Computed values

GLLB-SC predicts that AlPO4 (aluminum phosphate) [I-4] (under uniaxial strain of -1.2% in the [110] direction) has a computed smallest valence-to-conduction band gap at the same k-point of 10.28 eV.
HSE gives YLuO3 [R3c] a computed smallest valence-to-conduction band gap at the same k-point of 6.077 eV.
HSE06@PBE gives NaNO3 [R3m] a computed smallest valence-to-conduction band gap at the same k-point of 4.677 eV.
PBE0@PBE predicts that BaCd2P2 [P-3m1] has a computed smallest valence-to-conduction band gap at the same k-point of 2.005 eV. Experimentally, it has a band gap of 1.51 eV (extrapolated with Varshni's formula, for 0 K, by photoluminescence).
GW (G0W0@PBE) gives ScInSe2Te [R3m] a computed smallest valence-to-conduction band gap at the same k-point of 1.357 eV.
GW (G0W0@PBE) predicts that 2H delafossite copper indium oxide has a computed smallest valence-to-conduction band gap at the same k-point of 1.902 eV.
HSE gives ZnIn2SnO6 [P-6m2] (at 15 GPa) a computed smallest valence-to-conduction band gap at the same k-point of 0.374 eV.
WC gives SnGeO4 [Cmmm] (under uniaxial strain of +1.5% in the [010] direction) a computed smallest valence-to-conduction band gap at the same k-point of 0.483 eV.
DFT-LDA predicts that Pb2TiSnO6 [Pmm2] (-1.2% (001) biaxial strain) has a computed smallest valence-to-conduction band gap at the same k-point of 1.925 eV.
DFT-LDA predicts that Zr3Si5C8 [P-4] (+1.5% biaxial (100) strain at constant perpendicular cell length) has a computed smallest valence-to-conduction band gap at the same k-point of 0.341 eV.
PBE+U gives InCu7O4 [P2/m] (+3% biaxial (100) strain at constant perpendicular cell length) a computed smallest valence-to-conduction band gap at the same k-point of 0.967 eV.
PBE+D3(BJ)-ATM gives α-cristobalite SiO2 [P41212] (at 3 GPa) a computed smallest valence-to-conduction band gap at the same k-point of 5.797 eV. Experiment gives SiO2 (P42/mnm) at ambient pressure an optical gap of 8.75 eV (single crystal, 290 K, optical absorption threshold).
HSE predicts that YSc2In2N5 [Imm2] (-1% (001) biaxial strain) has a computed smallest valence-to-conduction band gap at the same k-point of 1.997 eV.
HSE06@PBE gives LuTaO4 [P-4m2] (at 2.5 GPa) a computed smallest valence-to-conduction band gap at the same k-point of 5.150 eV.
HSE predicts that Cd2B2O5 (cadmium pyroborate) [P-1] (+1.5% (010) biaxial strain) has a computed smallest valence-to-conduction band gap at the same k-point of 4.051 eV.
GGA-PBEsol gives 3C-silicon carbide [F-43m] (+3% (001) biaxial strain) a computed smallest valence-to-conduction band gap at the same k-point of 4.358 eV. Experiment gives unstrained SiC (3C, F-43m) a smallest direct gap of 6.0 eV (298 K).
HSE predicts that K2BaGeO4 [I-4] has a computed smallest valence-to-conduction band gap at the same k-point of 4.499 eV.
HSE06@PBE gives MoSeTe [P63mc] (+1.5% biaxial strain in the (0001) plane) a computed smallest valence-to-conduction band gap at the same k-point of 1.630 eV.
GGA-PBEsol predicts that Al2S3 [R-3c] (+3% biaxial strain in the (0001) plane, other dimensions held) has a computed smallest valence-to-conduction band gap at the same k-point of 2.577 eV. Experimentally, unstrained Al2S3 (P61) has a band gap of 4.1 eV.
PBE0@PBE gives Zn2InGa3O8 [R-3m] a computed smallest valence-to-conduction band gap at the same k-point of 4.446 eV.
GGA-PBEsol predicts that Mg2ZnO3 [P-3m1] has a computed smallest valence-to-conduction band gap at the same k-point of 2.927 eV.
GGA-PBEsol predicts that akimotoite (MgSiO3) [R-3] has a computed smallest valence-to-conduction band gap at the same k-point of 6.139 eV. When MgSiO3 (enstatite, Pbca) is measured, the band gap is 8.8 eV (300 K, normal-incidence specular reflectance).
DFT-LDA gives Pb2MgMoO6 [I4/m] (-1% biaxial strain in the (001) plane) a computed smallest valence-to-conduction band gap at the same k-point of 2.102 eV.
GW (G0W0@PBEsol) predicts that Ca2SnGeF8 [P4mm] has a computed smallest valence-to-conduction band gap at the same k-point of 5.842 eV.